Calculations on Se on the As site in chalcopyrite zinc tin arsenide (1/16 substitution) with r2SCAN meta-GGA yield a cell parameter a of 5.892 Å, a length of lattice vector c of 11.79 Å, an average of the 4 shortest interatomic distances from the doping site of 2.645 Å and a ΔV/V (per-atom volumes) of 1.170 %.
With rev-vdW-DF2, we obtain for alpha-titanium trichloride a cell parameter a of 5.952 Å, a length of lattice vector c of 17.43 Å, a mass density of 2.873 g/cm^3, an average nearest-neighbor distance of 2.412 Å and an average spacing between adjacent layers of 5.811 Å. As measured, TiCl3 (R-3) has a = 6.122, c = 17.5 Å (α, X-ray diffraction) and a density of 2.71 g/cm³ (α, X-ray diffraction).
With r2SCAN meta-GGA, we obtain for C on the N site in orthorhombic In4NP3 (Amm2, No. 38) (1/4 substitution) a cell parameter a of 3.985 Å, a unit-cell edge length b of 8.083 Å, a length of lattice vector c of 11.42 Å, an average of the 4 shortest interatomic distances from the doping site of 2.251 Å and a ΔV/V (per-atom volumes) of 0.091 %.
With r2SCAN meta-GGA, we obtain for tetragonal InPd14Sb (P4/mmm, No. 123) a cell parameter a of 5.660 Å and a length of lattice vector c of 7.722 Å.
With r2SCAN meta-GGA, we obtain for monoclinic NiPd3Zr3As4 (Pm, No. 6) a cell parameter a of 6.625 Å, a unit-cell edge length b of 3.903 Å and a length of lattice vector c of 7.526 Å.
Calculations on orthorhombic BiPdBaSb (Cmcm, No. 63) with DFT (PBEsol) yield a cell parameter a of 4.914 Å, a unit-cell edge length b of 18.88 Å, a length of lattice vector c of 4.940 Å, a mass density of 8.325 g/cm^3, an average nearest-neighbor distance of 2.922 Å and a shortest nearest-neighbor distance of 2.604 Å.
With r2SCAN meta-GGA, we obtain for monoclinic AlIn4PSb4 (Cm, No. 8) a cell parameter a of 14.79 Å, a unit-cell edge length b of 4.495 Å and a length of lattice vector c of 11.00 Å.
Calculations on monoclinic PdNbTe2 (P2_1/c, No. 14) with r2SCAN+D3(BJ) yield a cell parameter a of 8.318 Å, a unit-cell edge length b of 6.381 Å, a length of lattice vector c of 8.356 Å, a mass density of 7.763 g/cm^3, an average nearest-neighbor distance of 2.687 Å and a lattice angle β of the conventional cell of 118.7 deg.
With r2SCAN meta-GGA, we obtain for NaLi2InF6 (R3) a cell parameter a of 5.288 Å and a length of lattice vector c of 14.34 Å.
Calculations on triclinic Sn2Pd13 (P-1, No. 2) with r2SCAN meta-GGA yield a cell parameter a of 4.819 Å, a unit-cell edge length b of 6.268 Å, a length of lattice vector c of 8.370 Å, a mass density of 11.61 g/cm^3, an average nearest-neighbor distance of 2.777 Å and a shortest nearest-neighbor distance of 2.773 Å.
Calculations on orthorhombic iron disilicide with HSE06 hybrid DFT yield a cell parameter a of 9.779 Å, a unit-cell edge length b of 7.651 Å and a length of lattice vector c of 7.728 Å. Experimentally, FeSi2 (Cmce) has a = 9.879, b = 7.801, c = 7.837 Å (polycrystal, 295 K, powder X-ray diffraction, on the paper's own axes).
With DFT (PBEsol), we obtain for tetragonal Cd5Se3Te2 (I-4m2, No. 119) a cell parameter a of 4.427 Å and a length of lattice vector c of 31.07 Å.